Calculated properties

We ran r2SCAN on AuInF6 in P4_12_12, #92 and found that its V/N is 13.7 Å³ per atom.
When YMg2Ge in P4/mmm, #123 is calculated with r2SCAN, the V/N is 21.7 Å³ per atom.
We ran r²SCAN+rVV10 on CaBiInCl6 in P-31c, #163 and found that its V/N is 31.6 Å³ per atom.
When Cs2KAg2F7 in I4/mmm, #139 is calculated with r2SCAN, the V/N is 18.5 Å³ per atom.
When BiGaRh2S6 in P2_1/m, #11 is calculated with r2SCAN, the V/N is 20.0 Å³ per atom.
We ran r2SCAN on Hf6As2S in C2/m, #12 and found that its V/N is 19.2 Å³ per atom.
We ran r2SCAN on La2Au3Zn4Ge in P-4m2 and found that its V/N is 20.5 Å³ per atom.
We ran r²SCAN+U on Sr2LaV3O9 in C2/m and found that its V/N is 11.7 Å³ per atom.
We ran r²SCAN+rVV10 on FeC4PH12Br4 in F-43m, #216 and found that its V/N is 14.9 Å³ per atom.
When WNi6Pt5 in Immm is calculated with r2SCAN, the V/N is 13.0 Å³ per atom.
We ran r2SCAN on Zr2Pd3Pt4 in C2/m and found that its V/N is 16.2 Å³ per atom.
We ran r2SCAN on KLiCrO4 in Pna2_1, #33 and found that its V/N is 14.8 Å³ per atom. In the lab, it shows a volume of 15.01 Å³/atom (diffraction).
We ran r2SCAN on La4PdIn3 in P4/mmm, #123 and found that its V/N is 29.2 Å³ per atom.
When HfTi5Ru6 in Immm, #71 is calculated with r2SCAN, the V/N is 14.8 Å³ per atom.
We ran r2SCAN on germanium selenide in R3m, #160 and found that its V/N is 23.8 Å³ per atom. Experiment gives GeSe (Pnma) a volume of 22.91 Å³/atom (diffraction).
When HfNb2Au6 in R-3m is calculated with r2SCAN, the V/N is 17.6 Å³ per atom.
We ran r2SCAN on YMn2CP in Cmcm, #63 and found that its V/N is 14.0 Å³ per atom.
When TiIrGa5 in P4/mmm, #123 is calculated with r2SCAN, the V/N is 16.2 Å³ per atom.
When La2YAl in P4mm, #99 is calculated with r2SCAN, the V/N is 31.3 Å³ per atom.
We ran r2SCAN on Y2Ru in I4/mcm, #140 and found that its V/N is 24.4 Å³ per atom.
We ran r2SCAN on LaNi2PN in Cmcm, #63 and found that its V/N is 13.7 Å³ per atom.
When Fe2NiP in I-4, #82 is calculated with r2SCAN, the V/N is 11.1 Å³ per atom.
We ran r²SCAN+rVV10 on C2H24Co2N22O8 in P-1, #2 and found that its V/N is 8.4 Å³ per atom. Experiment gives it a volume of 8.67 Å³/atom (133 K, diffraction).
When Rb3GaF6 in P-1, #2 is calculated with r2SCAN, the V/N is 18.1 Å³ per atom.